DFT results

* Zn5OSe4 in I-4m2: DFT-LDA calculated energy gap 0.84 eV
* Cd$_{2}$HgMg$_{2}$SeTe$_{4}$ in Cm, monoclinic: GGA-PBEsol calculated energy gap 0.75 eV
* NO$_{2}$SbSr in Ima2, orthorhombic: GW (G0W0 from r2SCAN) calculated energy gap 1.19 eV
* NbHfTaC3 in Imm2, on the lattice of VHfTaC3: HSE calculated energy gap 0.00 eV
* InN$_{6}$Sc$_{2}$Y$_{3}$ in C2/m, monoclinic: r2SCAN+SOC calculated energy gap 1.05 eV
* SSeTeZn$_{3}$ in Cm, monoclinic: MVS calculated energy gap 2.48 eV
* GaAlO3 in P21/m, on the lattice of ScAlO3: TPSS calculated energy gap 2.79 eV [experimental value: GaAlO3 (alloy, R-3c): band gap 6.45 eV (film, XPS energy-loss onset)]
* HfNi$_{2}$Si$_{2}$ in I4/mmm, tetragonal, +1% uniaxial strain along [001]: DFT-LDA calculated energy gap 0.00 eV
* AsBeLi in P6$_{3}$/mmc, hexagonal: r²SCAN calculated energy gap 1.70 eV
* calcium titanium oxide in R$\bar{3}$, rhombohedral: MS-PBEl calculated energy gap 4.00 eV [experimental value: CaTiO3 (perovskite, Pnma): band gap 3.56 eV]
* ordered Mg$_{0.5}$Hg$_{0.5}$Se in Cm, monoclinic: optB86b-vdW calculated energy gap 0.57 eV
* SrLaAuSTe2 in Cmcm, -1.6% biaxial strain in the (001) plane: HSE calculated energy gap 1.43 eV
* AsHg$_{2}$I$_{2}$ in P$\bar{1}$, triclinic, at 8 GPa: HSE06+D3(BJ) calculated energy gap 1.11 eV
* ordered Sn$_{0.125}$Ge$_{0.875}$ in I$\bar{4}$2m, tetragonal: HSE calculated energy gap 0.00 eV [experimental value: Sn0.125Ge0.875 (alloy, Fd-3m): band gap 0.46 eV (film, 295 K, photoluminescence peak)]
* LuN$_{3}$W in Ama2, orthorhombic: HSE calculated energy gap 2.47 eV
* Ge$_{7}$SiSn$_{4}$ in P3m1, trigonal, -1% biaxial strain in the (0001) plane: HSE calculated energy gap 0.00 eV
* Cs2MgI2Cl2 in I4/mmm, -2.25% uniaxial strain along [100], other dimensions held: HSE calculated energy gap 4.49 eV
* η-AuSn$_{4}$ in Ccce, orthorhombic: TASK calculated energy gap 0.00 eV
* Zn3Se2Te in Pmm2: HSE calculated energy gap 2.00 eV
* CHfSiSn in P3m1, trigonal, on the lattice of GeSiCSn: HISS calculated energy gap 0.00 eV
* AlB$_{2}$N$_{3}$ in I$\bar{4}$m2, tetragonal: HSE12 calculated energy gap 4.97 eV
* BaHf$_{2}$O$_{6}$Sr in R3, rhombohedral: DD-RSH-CAM calculated energy gap 7.55 eV
* ordered In$_{0.5}$Al$_{0.5}$P in P$\bar{4}$m2, tetragonal: revTPSS calculated energy gap 1.43 eV [experimental value: In0.5Al0.5P (zincblende random alloy, F-43m): smallest direct gap 2.6 eV (film, low-temperature optical absorption)]
* ZrTi3N2 in Amm2: r2SCAN+D3(BJ) calculated energy gap 0.00 eV